Calculations on Al<sub>2</sub>B<sub>2</sub>P<sub>3</sub>As in P3m1 with BLYP yield a theoretical band gap of 0.3 eV.

With PBE0, we obtain for Ga3Al3P4N2 in P3m1 (-2.4% biaxial strain in the (11-20) plane) a volume of 16 Å³/atom.

Calculations on CoPtSi2 in Pmc21 with HISS yield a lowest optical phonon at the zone centre (negative if imaginary) of 98.76 cm⁻¹.

With r2SCAN meta-GGA, we obtain for Sr<sub>4</sub>Zn in I4/mmm ((100) biaxial strain, ε = +2.4%) a lattice constant c of 27.96 Å, a density of 2.963 g/cm³, a mean distance to the nearest neighbour of 3.674 Å, a shortest distance from Zn to its first shell of neighbours of 3.439 Å, a longest distance from Zn to its first shell of neighbours of 3.439 Å and a strain normal to the (100) plane of -0.438 %.

Calculations on Sn<sub>2</sub>Pb<sub>2</sub>SSe<sub>3</sub> in P3m1 (external pressure of 1.5 GPa) with GW (G0W0@HSE06) yield a theoretical smallest direct gap of 1.157 eV.

With r2SCAN meta-GGA, we obtain for La<sub>3</sub>Cr<sub>2</sub>N<sub>6</sub> in I4/mmm (antiferromagnetic order between adjacent (100) planes) a net magnetic moment of 0.0 μB/atom.

With DFT (PBEsol), we obtain for AgCo<sub>4</sub> in I4/m ((001) biaxial strain, ε = +1.5%) an energy relative to the unstrained cell of 2.851 meV/atom and a mean in-plane stress, positive in tension of 2.489 GPa.

Calculations on orthorhombic germanium selenide (uniaxial [010] strain of -0.75%) with rev-vdW-DF2 yield a volume of 24 Å³/atom. When unstrained GeSe (Pnma) is measured, the volume is 22.57 Å³/atom (diffraction).

With DD-r2SCANH, we obtain for InAl4P4As in I-4 a theoretical smallest direct gap of 2.953 eV.

With SevenNet-l3i5 (machine-learned potential), we obtain for MnPdNi in C2/m (remark: doubtful: it relaxed to a cell whose proportions differ from the given one's by over 8%) a volume of 13 Å³/atom.

With r2SCAN+D3(BJ), we obtain for HgO in P3221 (+2% uniaxial strain along [11-20]) (remark: doubtful: two programs disagree under rev-vdW-DF2) a mean electron effective mass of 2.15 m_e.

Calculations on Ni3AgPb2Bi in Cm with DFT (PBEsol) yield a density of states within about 0.2 eV of the Fermi level of 0.594 states/eV per atom.

Calculations on AgAl<sub>7</sub> in Fm-3m with MACE-MPA-0 (machine-learned potential) yield a longitudinal speed of sound in a polycrystal of 5.508 km/s, a transverse speed of sound in a polycrystal of 2.455 km/s and an elastic Debye temperature of 323.4 K.

Calculations on NbWOs<sub>6</sub> in P-3m1 with PET-OMat-S (machine-learned potential) yield a formation energy of -0.1 eV/atom.

Calculations on nickel phosphorus trisulfide (NiPS<sub>3</sub>) in C2/m with rev-vdW-DF2 yield a theoretical band gap of 0.4 eV. As measured, it has an optical gap of 1.8 eV (roughly, the onset of absorption above weak d–d peaks, between 10 and 400 K, by spectroscopic ellipsometry, on a single crystal).

With PET-OMat-S (machine-learned potential), we obtain for rhombohedral double perovskite Ba<sub>2</sub>BiTaO<sub>6</sub> (uniaxial [11-20] strain of -0.8%) (remark: doubtful: the cells may differ in a second way, such as a distortion that only some of them made, so their differences needn't come from the stated change) an energy relative to the unstrained cell of -0.666 meV/atom and a uniaxial stress, positive in tension of 0.136 GPa.

With WC, we obtain for TiNiZn<sub>5</sub> in P4/mmm ((001) biaxial strain, ε = +2.4%) a density of states within about 0.2 eV of the Fermi level of 0.400 states/eV per atom.

Calculations on SnGe<sub>4</sub>Si<sub>7</sub> in Cm with HSE06@PBE yield a theoretical smallest direct gap of 0.797 eV.

Calculations on chalcopyrite copper aluminum ditelluride (uniaxial [001] strain of -2.25%) with GLLB-SC yield a hole mass (harmonic mean over directions) of 0.320 m_e.

Calculations on MgZn5O6 in C222 (+1.6% biaxial strain in the (010) plane, other dimensions held) with vdW-DF-cx yield a theoretical band gap of 1.1 eV.

Calculations on MgGa2GeN4 in Pmm2 with DFT-LDA (remark: doubtful: it includes the strain energy of another functional's geometry) yield a formation energy of -0.7 eV/atom.

Calculations on tetragonal Y2SiCrO8 in I-4 (using the Y2SiMoO8 cell parameters) with HSE06 hybrid DFT yield a mean electron effective mass of 2.91 m_e.

With DFT (PBEsol), we obtain for zirconium germanate (ZrGeO<sub>4</sub>) in P-4m2 (remark: doubtful) a hole mass (harmonic mean over directions) of 1.530 m_e.

Calculations on BaPbScTiO<sub>6</sub> in F-43m with SevenNet-l3i5 (machine-learned potential) yield a formation energy of -2.6 eV/atom.

With DFT (PBEsol), we obtain for MoAu<sub>4</sub> in I4/mmm a volume of 17 Å³/atom.

With DD-RSH-CAM, we obtain for C<sub>14</sub>H<sub>20</sub>MnN<sub>2</sub>O<sub>10</sub> in P-1 a largest spin moment on one atom of 4.707 μB.

With DFT (PBEsol), we obtain for TaSiGe in P3<sub>1</sub>12 (uniaxial [0001] strain of -2.4%) a density of states within about 0.2 eV of the Fermi level of 0.335 states/eV per atom, an energy relative to the unstrained cell of 12.34 meV/atom and a uniaxial stress, positive in tension of -11.27 GPa.

Calculations on Cd<sub>4</sub>Hg<sub>3</sub>S<sub>6</sub>Se in R3m with PET-MAD-S 1.6 (machine-learned potential) yield a shear modulus (Hill average) of 13.45 GPa, a Young's modulus (Hill average) of 37.37 GPa, an elastic constant C11 of 80.02 GPa, an elastic constant C12 of 47.97 GPa, an elastic constant C13 of 41.55 GPa and an elastic constant C33 of 85.12 GPa.

Calculations on RhPdIn2 in Pm-3m with r2SCAN meta-GGA yield a density of 10.75 g/cm³, a mean distance to the nearest neighbour of 2.791 Å and a lattice constant a of 6.472 Å.

Calculations on FeIr<sub>2</sub>Co in Pmmn ((001) biaxial strain, ε = +2%) with SevenNet-0 (machine-learned potential) yield a volume of 13 Å³/atom.

Calculations on Ruddlesden-Popper strontium orthotitanate in I4/mmm ((001) biaxial strain, ε = +1%) with CHGNet 0.3.0 (machine-learned potential) yield a volume of 14 Å³/atom. Experiment gives unstrained Sr2TiO4 (I4/mmm) a volume of 13.58 Å³/atom (diffraction).

With DFT-LDA, we obtain for Al<sub>5</sub>AsSb<sub>4</sub> in I-4 a theoretical band gap of 1.2 eV.